Calculated properties

Q: What does rev-vdW-DF2 give for CdI2-type FeBr2 (-2% [11-20] uniaxial strain)?
A: The net spin moment is 1.33 μB/atom.
When unstrained FeBr2 (P-3m1) is measured, the saturation moment per atom is 1.416 μB (in a saturating field, 4.2 K, magnetization above the metamagnetic transition at 3.15 T).

Q: What does PBEsol give for Fe13Mn3 in P4/mmm (+0.75% biaxial strain in the (001) plane)?
A: The net spin moment is 1.89 μB/atom.

Task: estimate the LAK result for Sr2FeNbO6 in P4/mmm.
Answer: net spin moment 0.49 μB/atom

Q: What does PBEsol+SOC give for hexagonal MnTe in P6_3/mmc (biaxially strained by +3.6% in the (0001) plane)?
A: The net spin moment is 0.00 μB/atom.

Task: estimate the PBE+U result for monoclinic V2Rb6O7 in P2_1/c.
Answer: net spin moment 0.00 μB/atom

Q: What does BLYP give for orthorhombic Ni2CoMn in Pmmm (+1.5% [010] uniaxial strain)?
A: The net spin moment is 1.52 μB/atom.

Q: What does r²SCAN give for orthorhombic Al4Ni2CoRu in Pmmm?
A: The net spin moment is 0.05 μB/atom.

Task: estimate the LDA result for trigonal SnVS4 in P3m1 (magnetic moments reversed on every other (10-10) plane).
Answer: net spin moment 0.00 μB/atom

Q: What does r²SCAN give for MgAgAs-type NiErSb (-2.25% equibiaxial strain in (001), other strain components zero)?
A: The net spin moment is 1.00 μB/atom.

Q: What does LDA give for tetragonal Al2CuCo in P4mm?
A: The net spin moment is 0.12 μB/atom.

Q: What does r²SCAN give for SmOCl in P4/nmm?
A: The net spin moment is 1.67 μB/atom.

Q: What does PBE give for Mn2CO in R-3m?
A: The net spin moment is 1.40 μB/atom.

Q: What does WC give for monoclinic AlCu3Ni2 in Pm?
A: The net spin moment is 0.08 μB/atom.

Q: What does PBEsol give for monoclinic Fe3Mn3HfGe6 in P2 (+1% [100] uniaxial strain)?
A: The net spin moment is 0.75 μB/atom.

Task: estimate the r²SCAN result for orthorhombic Ni3FeB2 in Fmm2 (+3% [010] uniaxial strain) (remark: not the ground state).
Answer: net spin moment 0.53 μB/atom

Q: What does r²SCAN give for tetragonal BiFe2KAs in I4mm (biaxially strained by +0.75% in the (100) plane)?
A: The net spin moment is 0.85 μB/atom.

Task: estimate the revPBE result for Ba2MnHgS4 in P4/mmm (+4.5% shear strain between [100] and [001]).
Answer: net spin moment 0.53 μB/atom

Q: What does WC give for orthorhombic NiCo2Fe3 in Cmmm (biaxially strained by +3% in the (001) plane)?
A: The net spin moment is 2.12 μB/atom.

Task: estimate the HSE06 result for cubic MnFCl in F-43m (remark: not the ground state).
Answer: net spin moment 1.67 μB/atom

Task: estimate the WC result for tetragonal NiCo7Fe8 in P4/mmm (+1% equibiaxial strain in (001), other strain components zero).
Answer: net spin moment 2.25 μB/atom

Task: estimate the WC result for a nanosheet of VHf2Se6 (-1.2% in-plane biaxial strain).
Answer: net spin moment 0.14 μB/atom

Q: What does PBE+U give for monoclinic Co2SO5 in C2?
A: The net spin moment is 0.00 μB/atom.

Task: estimate the r²SCAN result for Na2MgNiF7 in Imma.
Answer: net spin moment 0.00 μB/atom

Task: estimate the WC result for orthorhombic NiPdPtCo in Cmmm (uniaxial [001] strain of +1.5%, laterally clamped).
Answer: net spin moment 0.80 μB/atom